First-principles data

PBE+D3(BJ) predicts that the (11-20) surface of rhombohedral CdZnTe2 in R3m (6.8 Å thick) has an ionization potential of 5.12 eV. RPBE+D3 gives a sheet of BiSbSe2Te in R3m (1 layer) an ionization potential of 5.56 eV. r²SCAN+D3(BJ) gives a 2D sheet of monoclinic SbPO4 in P21/m (2L) an ionization potential of 6.69 eV. DFT (LDA) predicts that a sheet of LiPO2H2 in C2/m (1 layer) has an ionization potential of 6.37 eV. DFT-PBE gives the (100) surface of tetragonal Sr2ZrSnO6 in I4/m (11.6 Å thick) an ionization potential of 5.95 eV. MS2 predicts that the (110) surface of zinc-blende GaP (7.7 Å thick) has an ionization potential of 5.63 eV. As measured, it has an ionisation energy of 6.01 eV ((110) face). RPBE gives a 2D sheet of MoS2 an ionization potential of 5.83 eV. DFT (LDA) gives the (11-20) surface of trigonal Cd2SeTe in P3m1 (11.1 Å thick) an ionization potential of 5.56 eV. PBE0+D3(BJ) predicts that a slab model of the (100) surface of SrCaTi2O6 (with a thickness of about 8 Å) has an ionization potential of 7.48 eV. DFT-PBEsol gives the (100) surface of tetragonal Sr4Bi2O in I4/mmm (5.1 Å thick) an ionization potential of 2.59 eV. DFT-r2SCAN gives the (001) surface of rock-salt AgCl in Fm-3m (10.9 Å thick) an ionization potential of 5.77 eV. In experiments on AgCl (Fm-3m), the ionisation energy is 6 eV (photoemission threshold). PW91 predicts that the (110) surface of GaSb-I (8.8 Å thick) has an ionization potential of 4.45 eV. Experiment gives it an ionisation energy of 4.76 eV (single crystal, (110) face, photoelectric threshold). vdW-DF-cx gives a 2D sheet of monoclinic Bi2InSbS6 in Cm (2L) (remark: doubtful) an ionization potential of 6.32 eV. r²SCAN+D3(BJ) gives the (001) surface of monoclinic BaSeS3 in P21/m (6.8 Å thick) an ionization potential of 5.19 eV. DFT-r2SCAN gives a 2D sheet of MoSeTe (remark: doubtful) an ionization potential of 5.15 eV. DFT-PBE predicts that the (001) surface of baddeleyite-type TiO2 (7.4 Å thick) has an ionization potential of 7.76 eV. In experiments on TiO2 (P42/mnm), the ionisation energy is 7.36 eV (single crystal, (001) face, photoelectron spectroscopy). DFT-PBEsol gives the (11-20) surface of rhombohedral Pb4SnSeTe4 in R3m (9.1 Å thick) an ionization potential of 4.67 eV. revPBE gives the (110) surface of zinc-blende InSb in F-43m (11.5 Å thick) an ionization potential of 4.32 eV. Measurements on the (110) surface of InSb (F-43m) find an ionisation energy of 4.77 eV (single crystal, (110) face, photoelectric threshold). DFT-r2SCAN predicts that the (110) surface of LiSi2N3 in Cmc21 (13.8 Å film) has an ionization potential of 5.69 eV. DFT-r2SCAN gives the (0001) surface of α-quartz SiO2 (7.3 Å thick) an ionization potential of 8.85 eV. When SiO2 (amorphous) is measured, the ionisation energy is 9.4 eV. DFT-PBEsol gives the (001) surface of beta-SnF2 in P212121 (8.2 Å film) an ionization potential of 5.79 eV. WC predicts that the (11-20) surface of CuPt-ordered Ga2PAs in R3m (3.9 Å thick) has an ionization potential of 5.43 eV. PBE+D3(BJ) gives the (0001) surface of A-type Lu2O3 in P-3m1 (11.5 Å thick) an ionization potential of 6.48 eV. DFT (LDA) gives a slab model of the (001) surface of ZrO2 (thickness ~8 Å, Hf replacing the outermost Zr atoms) an ionization potential of 5.66 eV. DFT (LDA) predicts that a 2D sheet of monoclinic HfZrSnSe6 in Cm (2L) has an ionization potential of 5.91 eV. DFT (LDA) predicts that the (110) surface of MgAgAs-type TiPtGe (4.2 Å thick) has an ionization potential of 4.52 eV. DFT-PBE predicts that the (110) surface of orthorhombic HfGeTe4 in Cmc21 (7.7 Å thick) has an ionization potential of 4.77 eV. DFT (LDA) predicts that a 2D sheet of monoclinic Mn2PAsS6 in Cm (1-layer slab) (remark: doubtful) has an ionization potential of 4.97 eV. optB86b-vdW gives a 2D sheet of monoclinic WMoS3Se in Pm (1-layer slab) (remark: doubtful) an ionization potential of 6.00 eV. DFT-PBE predicts that the (001) surface of rutile GeO2 (5.8 Å thick) has an ionization potential of 8.06 eV. vdW-DF-C09 predicts that a 2D sheet of Zr2TiSnS8 has an ionization potential of 6.23 eV. DFT-PBEsol gives a neutral Bi vacancy in a sheet of CdBiO2Cl (20-atom cell) (remark: doubtful) an ionization potential of 6.35 eV.